As measured, MgNb2O6 (Pbcn) has a formation enthalpy of -2576 kJ/mol, or -2.966 eV/atom (powder, DSC heat of reaction of MgO with Nb2O5). At the PBE level, orthorhombic magnesium niobate (MgNb2O6) [P21212, No. 18] (remark: doubtful: it includes the strain energy of another functional's geometry) shows an energy of formation of -2.67 eV per atom.
According to GLLB-SC, GaB2N2P [P3m1] (at 4 GPa) has a mean electron mass of 0.32 electron masses.
Experiment gives GaTe0.5Se0.5 (alloy, monoclinic, C2/m) a band gap of 1.8 eV (nanostructure, photoluminescence). At the LDA level, Ga2TeSe [P3m1] (P3m1 order with 10% unlike pairs) shows a theoretical band gap of 0.15 eV.
According to PBE, tetragonal Zn2SnMgO4 [P-42m, No. 111] has an energy of formation of -1.52 eV per atom.